First-principles data

| Compound | Symmetry | Case | measured | Functional | Remark | Volume [Å³ per atom] |
|---|---|---|---|---|---|---|
| Na2ThSb2 | P-3m1 | - | - | PBEsol+D4+SOC | - | 30.2 |
| ScY₂AgC | P4/mmm | - | - | DFT-HSE06 | - | 21.8 |
| ordered Ga₀.₅Al₀.₅P₀.₂₅As₀.₇₅ | Fmm2 | - | - | revPBE0+SOC | - | 22.5 |
| MoN2 | Fd-3m | - | - | PET-MAD-S 1.6 (machine-learned potential) | - | 25.7 |
| Zn₃Be₂S₄Se | I-4m2 | - | - | r2SCAN+D4 | - | 17.8 |
| MgCrO2 | P4/mmm | - | - | DFT-PBEsol | not the ground state | 9.6 |
| Ru₅W₃ | P-6m2 | - | - | DFT-PBEsol | - | 14.2 |
| Co₂CaSiSb | I4mm | - | - | DFT-HSE06 | - | 16.8 |
| Zn₄BeSe₃Te₂ | Imm2 | -1% strain applied along the [010] axis | - | DFT-r2SCAN | - | 23.7 |
| barium silicide (BaSi₂) | P6/mmm | -1% (11-20) biaxial strain | unstrained BaSi2 (P6/mmm): volume = 26.87 Å³/atom (diffraction) | MS-B86bl | - | 24.7 |
| Mo₂MgO₄ | Fd-3m | at 3 GPa | - | MS-PBEl | - | 11.1 |
| ZnAgAu₂ | P4/mmm | at 4 GPa | - | DFT-r2SCAN | - | 16.0 |
| CdLiCsS₂ | P3m1 | - | - | DFT-PBEsol | - | 25.2 |
| Bi₂OTe₂ | Cmc2₁ | - | - | mBEEF | - | 30.2 |
| LuRb₃Br₆ | R-3 | - | - | DFT-PBEsol | - | 39.2 |
| LuYLi₆As₄ | C2/m | +2% (100) biaxial strain | - | DFT-r2SCAN | - | 17.7 |
| ferroelectric LiNbO3 | R3c | - | volume = 10.62 Å³/atom (293 K, diffraction) | DFT-HSE06 | - | 10.5 |
| CaSnO3 | Cmcm | +2% uniaxial strain along [100] | unstrained CaSnO3 (Pm-3m): volume = 10.97 Å³/atom (diffraction) | r2SCAN+D3(BJ)-ATM | - | 12.2 |
| TaMoPt4 | Pmmm | - | - | vdW-DF3-opt1 | - | 15.4 |
| Pb3S2Se | C2/c | - | - | DFT-PBEsol | - | 26.6 |
| TaNb2V2Mo | Cmmm | - | - | DFT-HSE06 | - | 15.9 |
| AgLi₃Br₂ | I4/mmm | - | - | DFT-r2SCAN | - | 20.5 |
| Pb₅Sn₃Rh₄ | P-43m | +1.2% strain applied along the [110] axis | - | rMS-RPBEl | - | 23.2 |
| BaSr4N2Te2 | C2/m | - | - | PBEsol0 | - | 30.6 |